DFT results

We ran SevenNet-l3i5 (machine-learned potential) on ordered Mo3Al0.5In0.5 (space group Pm-3) and found that its G_VRH is 70.19 GPa, its isotropic Young's modulus in the Voigt–Reuss–Hill (VRH) scheme is 192.8 GPa, its second-order elastic constant C11 is 396.9 GPa, its second-order elastic constant C12 is 181.1 GPa, its second-order elastic constant C44 is 52.27 GPa and its VRH Poisson's ratio is 0.373.
When HfZr2Nb2N5 (space group I4mm) is calculated with SevenNet-l3i5 (machine-learned potential), the G_VRH is 101.5 GPa, the isotropic Young's modulus in the Voigt–Reuss–Hill (VRH) scheme is 270.3 GPa, the second-order elastic constant C11 is 407.1 GPa, the second-order elastic constant C12 is 255.6 GPa, the second-order elastic constant C13 is 159.2 GPa and the second-order elastic constant C33 is 443.1 GPa.
We ran PET-OMat-S (machine-learned potential) on CdSnSTe (space group R3m) and found that its G_VRH is 8.46 GPa, its isotropic Young's modulus in the Voigt–Reuss–Hill (VRH) scheme is 22.63 GPa, its second-order elastic constant C11 is 51.44 GPa, its second-order elastic constant C12 is 39.55 GPa, its second-order elastic constant C13 is 7.56 GPa and its second-order elastic constant C33 is 25.82 GPa.
When ordered HgS0.2Te0.8 (space group R3m) is calculated with Stillinger-Weber (force field), the G_VRH is 15.48 GPa, the isotropic Young's modulus in the Voigt–Reuss–Hill (VRH) scheme is 41.79 GPa, the second-order elastic constant C11 is 69.24 GPa, the second-order elastic constant C12 is 36.71 GPa, the second-order elastic constant C13 is 33.43 GPa and the second-order elastic constant C33 is 71.71 GPa.
We ran MACE-MPA-0 (machine-learned potential) on KLaNb2O6 (space group P4/mmm) and found that its G_VRH is 65.33 GPa, its isotropic Young's modulus in the Voigt–Reuss–Hill (VRH) scheme is 174.4 GPa, its second-order elastic constant C11 is 311.4 GPa, its second-order elastic constant C12 is 99.56 GPa, its second-order elastic constant C13 is 106.7 GPa and its second-order elastic constant C33 is 338.3 GPa.
When Al3Co (space group Imm2) is calculated with MACE-MPA-0 (machine-learned potential), the G_VRH is 33.08 GPa, the isotropic Young's modulus in the Voigt–Reuss–Hill (VRH) scheme is 90.37 GPa, the VRH Poisson's ratio is 0.366, the longitudinal wave velocity of the polycrystalline aggregate is 6.093 km s⁻¹, the polycrystalline transverse sound velocity is 2.801 km s⁻¹ and the Debye temperature Θ_D from the average sound velocity is 392.0 K.
When HfZrTi2Si8 (space group Amm2) is calculated with PET-OMat-S (machine-learned potential), the G_VRH is 87.04 GPa, the isotropic Young's modulus in the Voigt–Reuss–Hill (VRH) scheme is 212.1 GPa, the VRH Poisson's ratio is 0.218, the longitudinal wave velocity of the polycrystalline aggregate is 6.773 km s⁻¹, the polycrystalline transverse sound velocity is 4.066 km s⁻¹ and the Debye temperature Θ_D from the average sound velocity is 536.9 K.
When Ga3PAsSb (space group P3m1) (on the lattice of In3PAsSb) is calculated with PBEsol, the G_VRH is 25.80 GPa, the isotropic Young's modulus in the Voigt–Reuss–Hill (VRH) scheme is 53.31 GPa, the second-order elastic constant C11 is 53.72 GPa, the second-order elastic constant C12 is 4.70 GPa, the second-order elastic constant C13 is -1.02 GPa and the second-order elastic constant C33 is 58.46 GPa.
We ran SevenNet-0 (machine-learned potential) on ordered Mg0.5Zn0.5SnO3 (space group R3) and found that its G_VRH is 51.06 GPa, its isotropic Young's modulus in the Voigt–Reuss–Hill (VRH) scheme is 136.9 GPa, its second-order elastic constant C11 is 254.8 GPa, its second-order elastic constant C12 is 124.9 GPa, its second-order elastic constant C13 is 89.01 GPa and its second-order elastic constant C33 is 194.2 GPa.
We ran PET-OMat-S (machine-learned potential) on ThRu2Ge2 (space group I4/mmm) and found that its G_VRH is 69.33 GPa, its isotropic Young's modulus in the Voigt–Reuss–Hill (VRH) scheme is 180.9 GPa, its second-order elastic constant C11 is 241.1 GPa, its second-order elastic constant C12 is 140.0 GPa, its second-order elastic constant C13 is 101.2 GPa and its second-order elastic constant C33 is 229.0 GPa.
We ran PET-OMat-S (machine-learned potential) on In7AlN7As (space group Pm) and found that its G_VRH is 45.12 GPa, its isotropic Young's modulus in the Voigt–Reuss–Hill (VRH) scheme is 118.6 GPa, its VRH Poisson's ratio is 0.315, its empirical-model Hv is 6.813 GPa, its longitudinal wave velocity of the polycrystalline aggregate is 5.165 km s⁻¹ and its polycrystalline transverse sound velocity is 2.687 km s⁻¹.
When Ba2ZnH6 (space group I4/mmm) is calculated with PET-MAD-S 1.6 (machine-learned potential), the G_VRH is 30.11 GPa, the isotropic Young's modulus in the Voigt–Reuss–Hill (VRH) scheme is 71.10 GPa, the second-order elastic constant C11 is 79.15 GPa, the second-order elastic constant C12 is 4.28 GPa, the second-order elastic constant C13 is 25.89 GPa and the second-order elastic constant C33 is 64.15 GPa.
When trigonal Te (space group P3221) is calculated with revPBE+D3(BJ), the G_VRH is 29.92 GPa, the isotropic Young's modulus in the Voigt–Reuss–Hill (VRH) scheme is 73.46 GPa, the second-order elastic constant C11 is 70.77 GPa, the second-order elastic constant C12 is 13.69 GPa, the second-order elastic constant C13 is 40.14 GPa and the second-order elastic constant C33 is 99.83 GPa. When Te (P3221) is measured, the shear modulus is 16 GPa (trigonal), the Young's modulus is 41.369 GPa, the C11 is 32.57 GPa (trigonal, single crystal, 298 K), the C12 is 8.6 GPa (trigonal, adiabatic), the C13 is 24.9 GPa (single crystal) and the C33 is 71 GPa (single crystal).
We ran MACE-MPA-0 (machine-learned potential) on rock-salt GaAs (space group Fm-3m) and found that its G_VRH is 35.42 GPa, its isotropic Young's modulus in the Voigt–Reuss–Hill (VRH) scheme is 91.71 GPa and its energy relative to wurtzite is 287.4 meV/atom. Experimentally, GaAs (F-43m) has a shear modulus of 46.6 GPa and a Young's modulus of 119 GPa (single crystal).
We ran SevenNet-l3i5 (machine-learned potential) on Ba2ZrRuO6 (space group P4/mmm) and found that its G_VRH is 83.56 GPa, its isotropic Young's modulus in the Voigt–Reuss–Hill (VRH) scheme is 212.1 GPa, its VRH Poisson's ratio is 0.269, its longitudinal wave velocity of the polycrystalline aggregate is 6.377 km s⁻¹, its polycrystalline transverse sound velocity is 3.584 km s⁻¹ and its Debye temperature Θ_D from the average sound velocity is 488.4 K.
We ran PET-MAD-S 1.6 (machine-learned potential) on Cd6SeTe5 (space group Cmmm) and found that its G_VRH is 26.08 GPa, its isotropic Young's modulus in the Voigt–Reuss–Hill (VRH) scheme is 66.77 GPa, its VRH Poisson's ratio is 0.280, its longitudinal wave velocity of the polycrystalline aggregate is 3.486 km s⁻¹, its polycrystalline transverse sound velocity is 1.927 km s⁻¹ and its Debye temperature Θ_D from the average sound velocity is 212.0 K.
We ran PET-OMat-S (machine-learned potential) on K2SbNbO6 (space group P4/mmm) and found that its G_VRH is 109.7 GPa, its isotropic Young's modulus in the Voigt–Reuss–Hill (VRH) scheme is 265.8 GPa, its second-order elastic constant C11 is 345.8 GPa, its second-order elastic constant C12 is 58.41 GPa, its second-order elastic constant C13 is 56.68 GPa and its second-order elastic constant C33 is 344.6 GPa.
We ran PET-OMat-S (machine-learned potential) on PtPdTi2Ge4 (space group Pm) and found that its G_VRH is 34.84 GPa, its isotropic Young's modulus in the Voigt–Reuss–Hill (VRH) scheme is 95.01 GPa, its VRH Poisson's ratio is 0.363, its longitudinal wave velocity of the polycrystalline aggregate is 4.396 km s⁻¹, its polycrystalline transverse sound velocity is 2.036 km s⁻¹ and its Debye temperature Θ_D from the average sound velocity is 265.6 K.
We ran CHGNet 0.3.0 (machine-learned potential) on cubic BaRuO3 and found that its G_VRH is 55.91 GPa, its isotropic Young's modulus in the Voigt–Reuss–Hill (VRH) scheme is 151.9 GPa, its second-order elastic constant C11 is 260.4 GPa, its second-order elastic constant C12 is 138.5 GPa, its second-order elastic constant C44 is 52.78 GPa and its VRH Poisson's ratio is 0.359.
We ran PBEsol on zinc-blende ZnSe and found that its G_VRH is 28.73 GPa, its isotropic Young's modulus in the Voigt–Reuss–Hill (VRH) scheme is 75.25 GPa, its second-order elastic constant C11 is 89.65 GPa, its second-order elastic constant C12 is 54.07 GPa and its second-order elastic constant C44 is 39.60 GPa. Experimentally, ZnSe (F-43m) has a shear modulus of 29.1 GPa, a Young's modulus of 75.4 GPa (polycrystal, ultrasonic pulse-echo overlap), a C11 of 81 GPa (cubic, 293 K), a C12 of 52.4 GPa (zinc blende) and a C44 of 40.6 GPa (298 K).
We ran MACE-MPA-0 (machine-learned potential) on Suzuki-type Li6MgCl8 and found that its G_VRH is 18.29 GPa, its isotropic Young's modulus in the Voigt–Reuss–Hill (VRH) scheme is 46.02 GPa, its second-order elastic constant C11 is 50.09 GPa, its second-order elastic constant C12 is 22.48 GPa, its second-order elastic constant C44 is 22.08 GPa and its VRH Poisson's ratio is 0.258.
When stishovite (SiO2) (space group P42/mnm) is calculated with SevenNet-0 (machine-learned potential), the G_VRH is 207.6 GPa, the isotropic Young's modulus in the Voigt–Reuss–Hill (VRH) scheme is 509.2 GPa, the second-order elastic constant C11 is 443.6 GPa, the second-order elastic constant C12 is 219.1 GPa, the second-order elastic constant C13 is 201.6 GPa and the second-order elastic constant C33 is 707.3 GPa. Experimentally, it has a shear modulus of 220.3 GPa (stishovite), a Young's modulus of 536.2 GPa (stishovite), a C11 of 466 GPa (stishovite, Brillouin scattering), a C12 of 199 GPa (single crystal, Brillouin scattering), a C13 of 203 GPa (stishovite (rutile structure), 298 K) and a C33 of 762 GPa (single crystal, Brillouin scattering).
When TaWCo6 (space group P4/mmm) is calculated with PET-OMat-S (machine-learned potential), the G_VRH is 128.8 GPa, the isotropic Young's modulus in the Voigt–Reuss–Hill (VRH) scheme is 326.4 GPa, the second-order elastic constant C11 is 347.0 GPa, the second-order elastic constant C12 is 178.0 GPa, the second-order elastic constant C13 is 176.3 GPa and the second-order elastic constant C33 is 346.5 GPa.
When MoC (space group Fm-3m) (using the VC cell parameters) is calculated with CHGNet 0.3.0 (machine-learned potential), the G_VRH is 34.92 GPa, the isotropic Young's modulus in the Voigt–Reuss–Hill (VRH) scheme is 102.8 GPa, the second-order elastic constant C11 is 760.7 GPa, the second-order elastic constant C12 is 537.4 GPa, the second-order elastic constant C44 is 11.66 GPa and the VRH Poisson's ratio is 0.472. In the lab, unstrained MoC (hexagonal) shows a Poisson's ratio of 0.204.
When ordered Sn0.125Si0.875C (space group P3m1) is calculated with PET-OMat-S (machine-learned potential), the G_VRH is 150.4 GPa, the isotropic Young's modulus in the Voigt–Reuss–Hill (VRH) scheme is 357.1 GPa, the second-order elastic constant C11 is 415.3 GPa, the second-order elastic constant C12 is 86.18 GPa, the second-order elastic constant C13 is 57.93 GPa and the second-order elastic constant C33 is 476.8 GPa.
When Cu5Co3 (space group P-6m2) is calculated with EAM (force field), the G_VRH is 18.03 GPa, the isotropic Young's modulus in the Voigt–Reuss–Hill (VRH) scheme is 51.73 GPa, the second-order elastic constant C11 is 159.1 GPa, the second-order elastic constant C12 is 150.3 GPa, the second-order elastic constant C13 is 72.46 GPa and the second-order elastic constant C33 is 282.1 GPa.
We ran PET-MAD-S 1.6 (machine-learned potential) on HfWCSi (space group R3m) and found that its G_VRH is 90.19 GPa, its isotropic Young's modulus in the Voigt–Reuss–Hill (VRH) scheme is 235.1 GPa, its second-order elastic constant C11 is 298.1 GPa, its second-order elastic constant C12 is 115.0 GPa, its second-order elastic constant C13 is 150.5 GPa and its second-order elastic constant C33 is 391.2 GPa.
When KNa5S6 (space group Amm2) is calculated with PET-MAD-S 1.6 (machine-learned potential), the G_VRH is 9.73 GPa, the isotropic Young's modulus in the Voigt–Reuss–Hill (VRH) scheme is 25.96 GPa, the VRH Poisson's ratio is 0.335, the longitudinal wave velocity of the polycrystalline aggregate is 4.397 km s⁻¹, the polycrystalline transverse sound velocity is 2.192 km s⁻¹ and the Debye temperature Θ_D from the average sound velocity is 255.0 K.
We ran PET-OMAD-S (machine-learned potential) on ordered Ga0.2In0.8As (space group Cm) and found that its G_VRH is 25.94 GPa, its isotropic Young's modulus in the Voigt–Reuss–Hill (VRH) scheme is 67.00 GPa, its VRH Poisson's ratio is 0.291, its empirical-model Hv is 3.917 GPa, its longitudinal wave velocity of the polycrystalline aggregate is 3.989 km s⁻¹ and its polycrystalline transverse sound velocity is 2.164 km s⁻¹.
When Tl2LiInCl6 (space group P4/mmm) is calculated with PBEsol, the G_VRH is 11.57 GPa, the isotropic Young's modulus in the Voigt–Reuss–Hill (VRH) scheme is 30.28 GPa, the second-order elastic constant C11 is 67.80 GPa, the second-order elastic constant C12 is 14.16 GPa and the second-order elastic constant C13 is 11.78 GPa.
When CdZnSn2O6 (space group R3) is calculated with SevenNet-l3i5 (machine-learned potential), the G_VRH is 37.22 GPa, the isotropic Young's modulus in the Voigt–Reuss–Hill (VRH) scheme is 101.9 GPa, the second-order elastic constant C11 is 244.5 GPa, the second-order elastic constant C12 is 126.7 GPa, the second-order elastic constant C13 is 77.41 GPa and the second-order elastic constant C33 is 163.7 GPa.
When In2GaSb3 (space group P3m1) is calculated with PBE+D3(BJ), the G_VRH is 22.08 GPa, the isotropic Young's modulus in the Voigt–Reuss–Hill (VRH) scheme is 56.67 GPa, the second-order elastic constant C11 is 75.76 GPa, the second-order elastic constant C12 is 28.58 GPa, the second-order elastic constant C13 is 24.25 GPa and the second-order elastic constant C33 is 86.47 GPa.